Simulation summary

Crystal, Symmetry, Case, lab value, Method, Remark, Computed energy gap [eV]
Ti5Co6Zn, "Immm, orthorhombic", "(001) slab, 6.2 Å thin film", -, r²SCAN, doubtful, 0.00
Fr2KYBr6, "Fm-3m, cubic", "(110) slab, 12.4 Å thin film", -, HSE06, -, 4.91
KPdH, "Cmcm, orthorhombic", "(100) slab, 8.2 Å thin film", -, HISS+SOC, -, 1.58
ZnTe (zinc telluride), "C222, orthorhombic", -, "ZnTe (zincblende, F-43m): band gap = 2.3 eV", LDA, -, 0.50
TiSe2 (titanium(IV) selenide), "Fd-3m, cubic", -, TiSe2 (P-3m1): band gap = 0.07 eV, r²SCAN, -, 0.00
Pb2SSe, "I41/amd, tetragonal", -, "PbS0.5Se0.5 (alloy, Fm-3m): band gap = 0.33 eV (300 K)", GGA-PBEsol, -, 0.16
Nb2Co3Zn2, "R-3m, rhombohedral", "(0001) slab, 6.3 Å thin film", -, BLYP, -, 0.00
TiHf8, "P6/mmm, hexagonal", -, -, HSE06, -, 0.00
Li2UBr6, "C2/m, monoclinic", "(110) slab, 11.4 Å thin film", -, TASK, -, 0.79
AgBi2Se3Cl, "P21/m, monoclinic", "(010) slab, 6.1 Å thin film", -, HISS, -, 2.10
Zr3TiSe8, "R-3m, rhombohedral", "2D sheet, 1-layer-thick film", -, HSE06+D3, -, 0.81
rhombohedral potassium niobium oxide, -, -, -, LDA, -, 2.46
MgHgS2, -, "(010) slab, approximately 9 Å thick, indexed in the unit cell of the ordered structure", -, HISS+SOC, -, 2.73
MgCoGe, "P4/nmm, tetragonal", -, -, HSE06, -, 0.00
BaIr2In5, "Immm, orthorhombic", "(100) slab, 6.5 Å thin film", -, GGA-PBEsol, -, 0.00
PbGeSi2C2Sn2, C2, -, -, r²SCAN, -, 0.00
ScPdGa, "P-6m2, hexagonal", "(11-20) slab, 10.9 Å thin film", -, GGA-PBEsol, -, 0.00
HfTe5, Cm, -, "HfTe5 (Cmcm): band gap = 0.01 eV (single crystal, 4.2 K, magneto-infrared Landau level spectroscopy)", LDA, -, 0.00
Cs3RbF8, Immm, -, -, BEEF-vdW, -, 0.00
LaInOSe2, "P4/nmm, tetragonal", "(100) slab, 8.2 Å thin film", -, HSE06, -, 2.38
Nb2Rh, "I4/mcm, tetragonal", "(100) slab, 6.2 Å thin film", -, r²SCAN+SOC, -, 0.00
BiAlO3, Pcca, "(001) surface, 4.9 Å film", -, r²SCAN+D4, -, 2.65
Ba4Cu8Te5Se3, Pm, -, -, M05, -, 2.05
Co2AgCu, I4/mmm, "(100) surface, 8.9 Å film", -, HSE06, -, 0.00
AlB2As3, "I-4m2, tetragonal", "(100) slab, 5.3 Å thin film", -, rSCAN, -, 0.00
Cu4Hg2Ge2Te3S5, Pm, -, -, r²SCAN, -, 0.00
ZrWSi, "Fmmm, orthorhombic", -, -, r²SCAN-L, -, 0.00
MnBiS2Cl, Pnma, -, -, HSE06, not the ground state, 2.35
TaNbGe, Pnma, "(001) surface, 16.9 Å film", -, HSE03, -, 0.00
Hf5ZrAlAs2, "Amm2, orthorhombic", -, -, HISS, -, 0.00
VNi3, Pmmn, "(100) surface, 6.1 Å film", -, HSE06, -, 0.00
L21 MgNi2Sb, -, -, -, HSE06, -, 0.00